Simulation summary

formula	space group	system	functional	calculated band gap [eV]	measured
Ba2Pb2Sb2O	I4/mmm	-	HSE06 hybrid DFT	0.0	-
cubic Na4Ta3NbO12	Im-3m	-	HSE06 hybrid DFT	3.5	-
Ag2Co2TeO6	C2/m	-	r2SCAN+rVV10	0.4	-
C3Se2	Cmce	on the lattice of C3S2	PBEsol+D3(BJ)	1.3	-
cubic Pb2NbIrO6	Fm-3m	-	DFT-LDA	0.5	-
monoclinic YScO4	Cm	biaxial ε∥ = -0.5%, (001) plane	DD-r2SCANH	6.2	-
trigonal TaSn2PtTe8	P3m1	-	BEEF-vdW	0.0	-
PbSb2O6	P-31m	-	r2SCAN meta-GGA	2.5	optical gap = 3.54 eV (taking the edge as indirect, at an unstated temperature, by diffuse reflectance, on a powder)